Simulation summary

formula	symmetry	system	theory	remark	calculated electronic band gap [eV]	experiment
(010) SnPb4S4Se surface	Cm	film thickness 8.4 Å	HSE06	-	1.79	-
TlO4Br	Pnma	-	sX-LDA	-	4.40	-
ordered Rb0.5K0.5Cl2	P-1	-	HSEsol	-	3.74	-
(010) ZrSc4N5 surface	Immm	film thickness 8.9 Å	HSE06	-	0.00	-
Hg2CuBSe4	C2	-	PBEsol	-	0.00	-
(010) Ga2CuAsSe2 surface	Cmc21	film thickness 6.8 Å	SOGGA	-	0.96	-
WMoCuYO8	P1	-	vdW-DF-cx	-	0.88	-
(100) AlGa2Mn3 surface	Cmmm	film thickness 7.6 Å	HISS	-	0.00	-
(100) Fe2La2O3S2 surface	I4/mmm	film thickness 5.9 Å	HSE06	doubtful	0.54	-
chalcopyrite copper gallium sulfide	-	-	M06-HF	-	8.16	band gap = 2.49 eV
In2ZnCu2Se4S	Cm	-	r²SCAN+D4	doubtful: the gap is so narrow that the bands may be crossed or inverted	0.06	-
(100) SnCuAg2Se4 surface	I-4	film thickness 11.7 Å	HSEsol	-	0.17	-
CsTlCu2Ti2Se6	Pm	-	LDA	doubtful: the gap is so narrow that the bands may be crossed or inverted	0.12	-
(11-20) MoTaZr2C4 surface	R3m	film thickness 4.8 Å	HSE06	-	0.00	-
ZrRhAs	Pnma	(010) surface, 3.9 Å film	HSE06	-	0.00	-
Sn3S4Se2	C2/m	sheet, 2 layers	GLLB-SC	-	1.80	-
ordered Ag2CdSi0.5Ge0.5S4	Pm	-	OFR2	-	0.94	-
Sn2CoFeLa2N2	P-4m2	-	PBEsol	-	0.00	-
Ga2BN2P	Imm2	-	vdW-DF-cx	-	1.27	-
NbCu2	P63/mmc	(10-10) surface, 12.5 Å film	HSE06	-	0.00	-
Pb3STe2	C2/m	-	HSE06	-	0.95	-
LiYI4	P2/m	-	HSE06+D3	-	3.20	-
LaAu	-	(001) film, about 9 Å thick, with Si for the outermost Au	HSE06	-	0.00	-
ordered In0.5Al0.5P	I-42d	-	GW (G₀W₀@r²SCAN)	-	2.28	In0.5Al0.5P (alloy, F-43m): smallest direct gap = 2.69 eV (film, 5 K)
(110) SnOsNbLi surface	F-43m	film thickness 11.1 Å	rev-vdW-DF2	-	0.00	-
tetragonal SiS2	I-42d	-	revTPSS	-	3.28	-
PtLa2N2	I4/mmm	-	HSE06	-	0.18	-
IrRuLaP2	I-4m2	-	PBEsol+DMFT	-	0.00	-
Zn6Ir2Mg	R-3m	-	r²SCAN	-	0.00	-
ordered Mg1.5Zn0.5GaPN4	P1	-	HSE06	-	3.96	-
(100) Mo2WNb3 surface	Cmmm	film thickness 9.0 Å	HSE06	-	0.00	-
Sc2PdCu2	P4/mbm	-	HSE06	-	0.00	-